Computed values

Task: estimate the MACE-MPA-0 (machine-learned potential) result for alpha-calcium.
Answer: volume 42.6 Å³/atom
When it is measured, the volume is 43.34 Å³/atom (diffraction).

Task: estimate the r2SCAN result for L12 zirconium trialuminide (Pm-3m, cubic).
Answer: volume 17.1 Å³/atom
When ZrAl3 (I4/mmm) is measured, the volume is 17.26 Å³/atom (diffraction).

Q: What does PET-MAD-S 1.6 (machine-learned potential) give for Mg2SiO4 (Fd-3m)?
A: The volume is 9.4 Å³/atom.
When it is measured, the volume is 9.36 Å³/atom (diffraction).

Q: What does PBE give for LaAuGe (lanthanum gold germanide) (P63mc, hexagonal)?
A: The volume is 24.1 Å³/atom.
As measured, LaAuGe (P63mc) has a volume of 23.45 Å³/atom (diffraction).

Q: What does CHGNet 0.3.0 (machine-learned potential) give for K2NaInF6 (potassium sodium indium fluoride) (Fm-3m, cubic)?
A: The volume is 16.6 Å³/atom.

Task: estimate the SevenNet-l3i5 (machine-learned potential) result for magnesium germanium arsenide (R-3m, rhombohedral).
Answer: volume 20.4 Å³/atom

Q: What does r2SCAN give for WAlN2 (tungsten aluminum nitride) (P3m1, trigonal)?
A: The volume is 11.1 Å³/atom.

Q: What does PBE give for gamma-molybdenum monocarbide (P-6m2, hexagonal) (at a pressure of 10 GPa)?
A: The volume is 10.1 Å³/atom.

Task: estimate the GFN1-xTB (tight binding) result for Ti3SiCN3 (P4mm).
Answer: volume 8.6 Å³/atom

Q: What does PET-MAD-S 1.6 (machine-learned potential) give for perovskite potassium trifluorozincate?
A: The volume is 13.2 Å³/atom.
Experimentally, it has a volume of 13.29 Å³/atom (diffraction).

Task: estimate the PBE result for ZrTiC (zirconium titanium carbide) (R3m, rhombohedral).
Answer: volume 15.2 Å³/atom

Task: estimate the PBEsol result for TiMoCu2 (P-6m2).
Answer: volume 13.7 Å³/atom

Q: What does PBE give for osmium (P63/mmc, hexagonal) (at a pressure of 3 GPa)?
A: The volume is 14.2 Å³/atom.
Measurements on Os (P63/mmc) at ambient pressure find a volume of 13.99 Å³/atom (diffraction).

Q: What does PBEsol give for InAl2P2Sb (P3m1, trigonal)?
A: The volume is 24.5 Å³/atom.

Task: estimate the PBEsol+SOC result for elemental silver (-0.75% isotropic strain within the (001) plane) (remark: doubtful: the k-mesh, or the interpolation on it, may be too coarse).
Answer: volume 16.6 Å³/atom
Experiment gives unstrained Ag (Fm-3m) a volume of 17.06 Å³/atom (diffraction).

Q: What does PBE give for germania (I41/amd, tetragonal)?
A: The volume is 10.8 Å³/atom.
Experiment gives GeO2 (P42/mnm) a volume of 9.20 Å³/atom (diffraction).

Task: estimate the MACE-MPA-0 (machine-learned potential) result for the Pd-In compound Pd2In3 (P-3m1, trigonal).
Answer: volume 20.6 Å³/atom

Q: What does PBE+D3(BJ) give for w-BN (P63mc) (at 16 GPa)?
A: The volume is 5.7 Å³/atom.
Experimentally, BN (F-43m) at ambient pressure has a volume of 5.91 Å³/atom (diffraction).

Task: estimate the optB86b-vdW result for ZnTe (F-43m) (-2.4% biaxial strain in the (001) plane).
Answer: volume 28.1 Å³/atom
In the lab, unstrained ZnTe (F-43m) shows a volume of 28.22 Å³/atom (diffraction).

Q: What does GFN1-xTB (tight binding) give for fluorite-type CoSi2 (Fm-3m) (at 8 GPa)?
A: The volume is 13.1 Å³/atom.
In the lab, CoSi2 (Fm-3m) at ambient pressure shows a volume of 12.87 Å³/atom (diffraction).

Task: estimate the PBEsol result for rock-salt rubidium iodide (Fm-3m, cubic) (at a pressure of 4 GPa).
Answer: volume 39.4 Å³/atom
Measurements on RbI (Fm-3m) at ambient pressure find a volume of 49.47 Å³/atom (diffraction).

Task: estimate the PBEsol result for cubic Laves phase SrPd2.
Answer: volume 19.6 Å³/atom
In the lab, it shows a volume of 19.77 Å³/atom (diffraction).

Task: estimate the optB86b-vdW result for fluorite-type PtAl2 (Fm-3m).
Answer: volume 17.3 Å³/atom
As measured, PtAl2 (Fm-3m) has a volume of 17.20 Å³/atom (diffraction).

Q: What does optB86b-vdW give for B2 cobalt aluminide (Pm-3m, cubic)?
A: The volume is 11.4 Å³/atom.

Task: estimate the PBEsol result for cubic aluminium phosphide (-0.8% isotropic strain within the (110) plane).
Answer: volume 20.3 Å³/atom

Task: estimate the PBE result for AlB2-type tantalum diboride.
Answer: volume 9.2 Å³/atom
As measured, it has a volume of 8.98 Å³/atom (diffraction).

Q: What does PBEsol give for body-centered cubic lithium metal (at a pressure of 1 GPa)?
A: The volume is 19.0 Å³/atom.
In experiments on Li (Im-3m) at ambient pressure, the volume is 21.05 Å³/atom (20 K, diffraction).

Task: estimate the PBE result for CuAlTe2 (I-42d).
Answer: volume 28.0 Å³/atom

Task: estimate the GFN1-xTB (tight binding) result for 6H-silicon carbide (P63mc, hexagonal).
Answer: volume 11.3 Å³/atom
In the lab, SiC (P63mc) shows a volume of 10.36 Å³/atom (6-layer polytype, diffraction).

Q: What does PBEsol give for copper(I) oxide (Pn-3m, cubic) ([001] axis strained uniaxially by +0.5%)?
A: The volume is 12.6 Å³/atom.
When unstrained Cu2O (Pn-3m) is measured, the volume is 12.96 Å³/atom (diffraction).

Task: estimate the PET-OMAD-S (machine-learned potential) result for laurite (ruthenium disulphide).
Answer: volume 14.5 Å³/atom
As measured, it has a volume of 14.72 Å³/atom (diffraction).

Task: estimate the LAK result for cadmium telluride (-2% isotropic strain within the (001) plane).
Answer: volume 37.0 Å³/atom
In the lab, unstrained CdTe (F-43m) shows a volume of 34.01 Å³/atom (diffraction).